Calculated properties

crystal  symmetry  system  theory  result  experimental value
Fe2LaCaO6  R-3, no. 148  -  r2SCAN+U  heat of formation -2.54 eV per atom  -
EuSO3  P21/m  -  r2SCAN+U, with Eu²⁺ and U = 5 eV  lowest empty 4f level in r2SCAN+U 12.4 eV; position of the highest occupied 4f level (r2SCAN+U) 1.7 eV  -
CaClF  Pnma, no. 62  -  PBE  heat of formation -3.15 eV per atom  -
Cu2O5Se  P-1, no. 2  -  r2SCAN  heat of formation -0.69 eV per atom  -
BeO  P63mc, no. 186  -  r2SCAN  heat of formation -2.98 eV per atom  BeO (wurtzite, P63mc): formation enthalpy = -609.6 kJ/mol (298 K)
PaAcO4  C2/c, no. 15  no spin  r2SCAN  compression modulus 80 GPa  -
CoZnCs2O4  I-4, no. 82  -  r2SCAN  density ρ 5.18 g cm⁻³; atomisation energy per atom 3.83 eV per atom  -
Ti3O4  I41/a, no. 88  -  r2SCAN+U  calculated minimum direct band gap 0.79 eV  -
As  Pmmn, no. 59  -  r2SCAN  cell volume per atom 23.9 A^3/atom  As (R-3m): volume = 21.33 Å³/atom (78 K, diffraction)
Pb2MgF6  Aea2  -  HSE06  heat of formation -2.81 eV per atom  -
CuSrBa3O5  Pmmn, no. 59  -  r2SCAN  cell volume per atom 18.0 A^3/atom  -
Ac3SbS3  R3c  -  r2SCAN+rVV10  density ρ 7.43 g cm⁻³; atomisation energy per atom 5.57 eV per atom  -